Computed values

Compound & Space group & experiment & Theory & Result \\
\hline
PdPt2Zn & P21/m & - & r2SCAN meta-GGA & mean Bader charge on palladium atoms -0.09 e; mean Bader charge on platinum atoms -0.29 e; mean Bader charge on zinc atoms 0.67 e \\
AgBi$_{6}$O$_{4}$(PO$_{4}$)$_{4}$ & #2 & - & HSE06 hybrid DFT & highest Ag on-site moment magnitude within atom-centered spheres 0.53 Bohr magnetons \\
Ca$_{2}$ZrSnN$_{4}$ & #10 & - & r²SCAN shifted to the HSE06 gap & refractive index extrapolated to infinite wavelength 2.63; ε$_{∞}$ 6.92; refractive index at 589 nm 2.87; birefringence Δn at long wavelengths 0.215; birefringence at 589 nm 0.337; direct optical absorption onset E$_{onset}$ at 1 μm⁻¹ 2.32 eV \\
IrSbAs & #14 & IrSbAs (phase not stated): band gap = 0.4 eV (ceramic, thermal gap, approximate, from data up to 800 K, resistivity vs temperature) & HSE06 hybrid DFT & calculated bandgap energy 0.6 eV \\
Ni$_{10}$ZnP$_{3}$ & #164 & - & r2SCAN meta-GGA & mean Ni Bader volume 10.6 Å³; mean Zn Bader volume 11.6 Å³; mean P Bader volume 12.0 Å³ \\
CrNbMoO6 & C2/c & - & HSE06 hybrid DFT & calculated bandgap energy 1.1 eV \\
Sr3SiO5 & P4/ncc & - & r2SCAN meta-GGA & energy separation between the two highest valence bands 0.00 eV \\
Rb$_{2}$InPuBr$_{6}$ & #14 & - & r²SCAN+U & spontaneous magnetization 0.15 T \\
BaPt$_{2}$Zn$_{2}$ & #139 & - & r2SCAN meta-GGA & CIELAB lightness L* 74; CIELAB a* 0.00; yellowness (b*) 0.00; C*$_{ab}$ 0.00 \\
TiNiPd2Pt2 & Pmc21 & - & r2SCAN meta-GGA & electric field gradient V$_{zz}$ at Ti -1.78 ×10²¹ V/m²; titanium electric field gradient (EFG) asymmetry parameter 0.32; abs(C$_{Q}$) for Ti 10.7 MHz; highest Ti NQR frequency 2.26 MHz; electric field gradient V$_{zz}$ at Ni -2.31 ×10²¹ V/m²; nickel electric field gradient (EFG) asymmetry parameter 0.75 \\
Mg$_{9}$GaSn$_{2}$ & #123 & - & r2SCAN meta-GGA & DOS at the Fermi level 0.32 per eV per atom \\
CsAgSrBr4 & P21/m & - & r²SCAN+rVV10 & formation energy per atom -1.7 eV per atom \\
MgGa9Al2 & P4/mmm & - & r2SCAN meta-GGA & reflectivity (450 nm) 93 %; reflectivity (550 nm) 93 %; reflectivity (633 nm) 93 %; reflectivity (650 nm) 93 % \\
Mn$_{2}$IrPt$_{9}$ & #123 & - & r2SCAN meta-GGA & net spin moment 0.0 μB/atom \\
Pb2(CO3)(S2O3) & Pnma & - & r2SCAN meta-GGA & stiffness coefficient c$_{44}$ 26.0 GPa; stiffness coefficient c$_{55}$ 19.5 GPa; stiffness coefficient c$_{66}$ 14.9 GPa \\
Ba2Ir4GaGe4 & Cmcm & - & r2SCAN meta-GGA & Ir–Ge nearest-neighbor distance 2.37 Å; Ir–Ga nearest-neighbor distance 2.64 Å; Ba–Ge nearest-neighbor distance 3.39 Å \\
Ca$_{3}$ScRh$_{8}$ & #160 & - & r2SCAN meta-GGA & Re ε$_{r}$ at 633 nm wavelength -18; imaginary part of the relative permittivity at 633 nm 22 \\
Li$_{6}$NI$_{2}$Br & #87 & - & r²SCAN shifted to the HSE06 gap & direct optical absorption onset E$_{onset}$ at 1 μm⁻¹ 3.71 eV; calculated absorption onset relative to the band gap 0.17 eV; direct optical absorption onset E$_{onset}$ at 10 μm⁻¹ 4.20 eV; absorption coefficient at 589 nm from direct transitions 0.00 per μm; theoretical maximum power conversion efficiency of a 0.5 μm thick solar cell from direct absorption 0.5 % \\
Li$_{2}$V$_{6}$O$_{15}$ & #12 & volume = 11.55 Å³/atom (diffraction) & r²SCAN+U & volume per atom 11 Å³/atom \\
LaFe3Si2 & P63/mmc & - & r2SCAN meta-GGA & 3p orbital population per Si atom (occupied states) 3.1; band center ε_3p − E$_{F}$ of occupied Si states -3.34 eV \\
Cs$_{2}$HfS$_{3}$ & #63 & - & r²SCAN+rVV10 shifted to the HSE06 gap & refractive index extrapolated to infinite wavelength 2.08; ε$_{∞}$ 4.32; refractive index at 589 nm 2.19; birefringence Δn at long wavelengths 0.110; birefringence at 589 nm 0.186; Abbe no. 11 \\
Cs$_{2}$CdZnF$_{6}$ & #225 & - & r2SCAN meta-GGA & energy above the convex hull 7 meV atom⁻¹; cohesive energy (E$_{coh}$) 3.67 eV per atom; theoretical density 5.68 g/cc \\
Y6PtGe2Se3 & C2/m & - & r²SCAN+rVV10 & formation energy per atom -1.6 eV per atom \\
AgTiMoO6 & #1 & - & r2SCAN meta-GGA & stiffness coefficient c$_{24}$ -18.2 GPa; stiffness coefficient c$_{25}$ 0.6 GPa; stiffness coefficient c$_{26}$ 16.6 GPa; stiffness coefficient c$_{34}$ -21.1 GPa; stiffness coefficient c$_{35}$ 16.7 GPa; stiffness coefficient c$_{36}$ 5.1 GPa \\